{"formula": "CaSiN₂", "sg": "Pna2₁", "xc": "DFT (r2SCAN)", "mean atomic volume [Å^3/atom]": 12.4, "experimental value": "CaSiN2 (Pbca): volume 12.11 Å³/atom (150 K, diffraction)"}
{"formula": "BaSiO₃", "sg": "R3̄m", "xc": "DFT (r2SCAN)", "mean atomic volume [Å^3/atom]": 11.8}
{"formula": "BaHgI", "sg": "P3̄m1", "case": "no spin", "xc": "vdW-DF-cx", "mean atomic volume [Å^3/atom]": 40.6}
{"formula": "Y₂Ir₂Al", "sg": "C2/c", "xc": "DFT (r2SCAN)", "mean atomic volume [Å^3/atom]": 20.4}
{"formula": "NaPaIr₂", "sg": "Fm3̄m", "xc": "DFT (r2SCAN)", "mean atomic volume [Å^3/atom]": 18.5}
{"formula": "SrCa₂SnO", "sg": "P4/mmm", "xc": "DFT (r2SCAN)", "mean atomic volume [Å^3/atom]": 24.1}
{"formula": "NaGa2F7", "sg": "P1", "xc": "DFT (r2SCAN)", "mean atomic volume [Å^3/atom]": 13.0}
{"formula": "TlGeF₇", "sg": "P2/m", "xc": "r²SCAN+rVV10", "mean atomic volume [Å^3/atom]": 13.0}
{"formula": "Li₃MgAlTe₂Se₂", "sg": "Pnma", "xc": "r²SCAN+rVV10", "mean atomic volume [Å^3/atom]": 24.0}
{"formula": "Li₈HgCd₃Cl₁₆", "sg": "P2/m", "xc": "r²SCAN+rVV10", "mean atomic volume [Å^3/atom]": 20.9}
{"formula": "MgMo4B4", "sg": "Pmmn", "xc": "r²SCAN+rVV10", "mean atomic volume [Å^3/atom]": 11.3}
{"formula": "Li3Ca3Cu2P2", "sg": "R3m", "xc": "DFT (PBE)", "mean atomic volume [Å^3/atom]": 19.7}
{"formula": "MgTaN₂", "sg": "R3̄m", "xc": "DFT (r2SCAN)", "mean atomic volume [Å^3/atom]": 10.4}
{"formula": "CaAl6", "sg": "P42/mnm", "xc": "DFT (r2SCAN)", "mean atomic volume [Å^3/atom]": 19.3}
{"formula": "PbTiO₄", "sg": "P2/c", "xc": "r²SCAN+rVV10", "mean atomic volume [Å^3/atom]": 11.7}
{"formula": "Cd4Zn", "sg": "P-3m1", "xc": "r²SCAN+rVV10", "mean atomic volume [Å^3/atom]": 19.9}
{"formula": "Na5O(OH)3", "sg": "Cm", "xc": "DFT (r2SCAN)", "mean atomic volume [Å^3/atom]": 12.9}
{"formula": "InSnF₃", "sg": "R3c", "xc": "optB86b-vdW", "mean atomic volume [Å^3/atom]": 19.6}
{"formula": "ScGaN₂", "sg": "R3m", "xc": "HSE06+D3", "mean atomic volume [Å^3/atom]": 12.6}
{"formula": "Zr2Au", "sg": "I4/mmm", "xc": "r²SCAN+rVV10", "mean atomic volume [Å^3/atom]": 20.9, "experimental value": "volume 20.52 Å³/atom (diffraction)"}
{"formula": "GaAlS3", "sg": "Cmc21", "xc": "HSE06+D3", "mean atomic volume [Å^3/atom]": 18.8}
{"formula": "Nb2SnB", "sg": "P63/mmc", "xc": "DFT (r2SCAN)", "mean atomic volume [Å^3/atom]": 16.4}
{"formula": "V3AsN", "sg": "Cmcm", "xc": "DFT (r2SCAN)", "mean atomic volume [Å^3/atom]": 12.1}
{"formula": "LaNiSb", "sg": "P6₃/mmc", "xc": "r²SCAN+rVV10", "mean atomic volume [Å^3/atom]": 23.5}
{"formula": "LuY₂Pt", "sg": "P2₁/c", "xc": "DFT (r2SCAN)", "mean atomic volume [Å^3/atom]": 27.1}
{"formula": "Lu₃AcIr₄", "sg": "P4/mmm", "xc": "DFT (r2SCAN)", "mean atomic volume [Å^3/atom]": 20.1}
{"formula": "Pa2Mo", "sg": "I4/mcm", "xc": "r²SCAN+rVV10", "mean atomic volume [Å^3/atom]": 21.7}
{"formula": "gamma-GeSe", "sg": "P63mc", "xc": "r²SCAN+rVV10", "mean atomic volume [Å^3/atom]": 23.7, "experimental value": "GeSe (Pnma): volume 22.57 Å³/atom (diffraction)"}
{"formula": "HfCoGa₅", "sg": "P4/mmm", "xc": "DFT (r2SCAN)", "mean atomic volume [Å^3/atom]": 15.7}
{"formula": "LaIrSi", "sg": "P2₁3", "xc": "DFT (r2SCAN)", "mean atomic volume [Å^3/atom]": 21.9, "experimental value": "volume 21.47 Å³/atom (diffraction)"}
{"formula": "ScNb₉", "sg": "P4/mmm", "xc": "DFT (PBE)", "mean atomic volume [Å^3/atom]": 18.7}
{"formula": "YPaO₄", "sg": "P4/mmm", "xc": "DFT (r2SCAN)", "mean atomic volume [Å^3/atom]": 12.8}